First-principles data

Experimentally, unstrained HfSe2 (CdI2 type, P-3m1) has a band gap of 1.13 eV (indirect, optical absorption). Within PBEsol0, 1T-hafnium(IV) selenide (uniaxially strained by -1.5% along [112̄0]) is found to have a theoretical band gap of 1.5 eV.
When WO3 (P21/c) is measured, the volume is 13.22 Å³/atom (diffraction). monoclinic WO3 in P21/c was studied in PET-OMat-S (machine-learned potential) (remark: doubtful), where its volume equals 14 Å³/atom.
Within HSEsol, Al8As5Sb3 in Cm is found to have a theoretical band gap of 1.3 eV.
Within SevenNet-0 (machine-learned potential), In₂RuLi in Fm3̄m (+4.5% biaxial strain parallel to (110)) is found to have a lowest optical phonon at the zone centre (negative if imaginary) of 21.45 cm⁻¹.
Within PBE, ordered Sn₀.₁Si₀.₄Ge₀.₅ in I4̄m2 (-1.2% biaxial strain parallel to (001)) (remark: without LO-TO splitting) is found to have a highest zone-center phonon of 392 cm-1.
Sr2TiSnO6 in I4/m was studied in HSE06, where its theoretical band gap equals 4.7 eV.
Experimentally, CoPd3 (phase not stated) has an ordered moment of 1.92 μB (for Co, neutron diffraction). CoPd3 in Pm-3m was studied in PBEsol, where its elastic constant C12 equals 174.1 GPa, its elastic constant C44 equals 113.5 GPa, its largest spin moment on one atom equals 2.007 μB, its Poisson's ratio (Hill average) equals 0.329, its longitudinal speed of sound in a polycrystal equals 5.199 km/s and its transverse speed of sound in a polycrystal equals 2.623 km/s.
FeCuLi₂F₇ in Imma was studied in PBE+U, where its formation energy equals -2.5 eV/atom.
Within MS2, SnAg₃ in Pm3̄m (in the Pt₃Sn lattice) is found to have a density of states within about 0.2 eV of the Fermi level of 0.264 states/eV per atom and a mean Fermi velocity of 12.32 10⁵ m/s.
AlGaIn₂O₆ in P6̄m2 (-4.5% biaxial strain parallel to (0001)) was studied in PBE, where its volume equals 11 Å³/atom.
Within SCAN, ordered Mg₀.₅Zn₀.₅Se in R3̄m (external pressure of 0.5 GPa) is found to have a volume of 19 Å³/atom.
β-antimony(III,V) oxide (uniaxially strained by +1.5% along [100]) was studied in PET-OMAD-S+D3(BJ) (machine-learned potential) (remark: without LO-TO splitting), where its highest zone-center phonon equals 752 cm-1.
Within HSE06@PBE, PbSbAsO6 in P-31c (-2.4% biaxial strain in the (0001) plane) is found to have a theoretical band gap of 3.7 eV.
Within rSCAN, Fe₄InNaO₈ in F4̄3m (remark: not the ground state; doubtful) is found to have a magnetic moment of 1.4 μB/atom.
Within PET-MAD-S 1.6 (machine-learned potential), Hg₃Cu₂Pt₃ in P4mm (-1% biaxial strain parallel to (001)) is found to have an energy relative to the unstrained cell of 1.143 meV/atom and a mean in-plane stress, positive in tension of -1.101 GPa.
Within PBE+D3(BJ), ordered InSe₀.₇₅S₀.₂₅ in P3m1 (+2% (0001) biaxial strain, out-of-plane dimension fixed) is found to have a mean distance to the nearest neighbour of 2.645 Å, a shortest distance from Se to its first shell of neighbours of 2.665 Å and a longest distance from Se to its first shell of neighbours of 2.668 Å.
Within r²SCAN, a 2D slab of CdSMoO₆ is found to have a theoretical band gap of 3.3 eV.
In the lab, TiN (Fm-3m) shows a shear modulus of 173 GPa (Brillouin scattering), a Young's modulus of 343 GPa, a C11 of 625 GPa (cubic) and a C12 of 165 GPa (cubic). Within PBE+rVV10L, titanium(III) nitride is found to have a density of states within about 0.2 eV of the Fermi level of 0.423 states/eV per atom, a mean Fermi velocity of 7.036 10⁵ m/s, a shear modulus (Hill average) of 190.3 GPa, a Young's modulus (Hill average) of 467.4 GPa, an elastic constant C11 of 603.4 GPa and an elastic constant C12 of 128.7 GPa.
LiGeTaO5 in C2/c (-1.2% uniaxial strain along [010]) was studied in HSE06@PBE, where its theoretical band gap equals 5.8 eV.
Within GFN1-xTB (tight binding), Sn2Si7C in P1 (+2.4% biaxial strain in the (001) plane) is found to have a volume of 21 Å³/atom.
SrCuN in P63/mmc was studied in MACE-MPA-0 (machine-learned potential), where its elastic constant C44 equals 43.03 GPa, its Poisson's ratio (Hill average) equals 0.284, its longitudinal speed of sound in a polycrystal equals 4.734 km/s, its transverse speed of sound in a polycrystal equals 2.600 km/s and its elastic Debye temperature equals 346.2 K.
Within PBE, MoW₂Zr in P2/m (+4.5% shear, axes [001] and [010]) is found to have a theoretical band gap of 0.0 eV.
Within r²SCAN, Hg₆PbS₇ in R3m (in the PbCd₆S₇ lattice) is found to have a theoretical band gap of 0.2 eV.
Within SevenNet-0 (machine-learned potential), HgSbO2 in R-3m (remark: doubtful: it relaxed to a cell whose proportions differ from the given one's by over 8%) is found to have a formation energy of -0.8 eV/atom.
Within PBE, CuSrOS in Pmmm is found to have a density of 4.473 g/cm³, a mean distance to the nearest neighbour of 2.346 Å, a lattice constant a of 3.906 Å, a lattice constant b of 4.276 Å, a lattice constant c of 4.427 Å and a mean distance from the Sr site to its 8 nearest neighbours of 2.924 Å.
Within PBE0@PBE, Hf₂CaPbO₆ in P4/mmm is found to have a theoretical smallest direct gap of 5.391 eV.
Within PBE, InCsCl₂ in Cmcm (in the CsAgCl₂ lattice) is found to have a hole mass (harmonic mean over directions) of 0.617 m_e.
vanadium difluoride in P4₂/mnm was studied in MACE-MPA-0 (machine-learned potential), where its lowest optical phonon at the zone centre (negative if imaginary) equals 67.53 cm⁻¹.
Within PBE, Zr₂Hf₂N₃ in R3m (+0.8% biaxial strain parallel to (0001)) is found to have a density of states within about 0.2 eV of the Fermi level of 0.658 states/eV per atom, an energy relative to the unstrained cell of 2.222 meV/atom and a mean in-plane stress, positive in tension of 3.176 GPa.
Within LDA, Sn₈AuPd in C222 (uniaxially strained by +3% along [010]) is found to have a lattice constant a of 6.350 Å, a lattice constant b of 11.79 Å, a lattice constant c of 6.368 Å, a density of 8.732 g/cm³, a mean distance to the nearest neighbour of 2.780 Å and a shortest distance from Pd to its first shell of neighbours of 2.773 Å.
A 2D slab of Sn₃S₄Se₂ was studied in PBE (remark: doubtful), where its electron affinity equals 5.0 eV.
dirubidium trisulfide in Cmc2₁ (+1% biaxial strain parallel to (100)) was studied in HSE06@PBE, where its theoretical band gap equals 2.3 eV.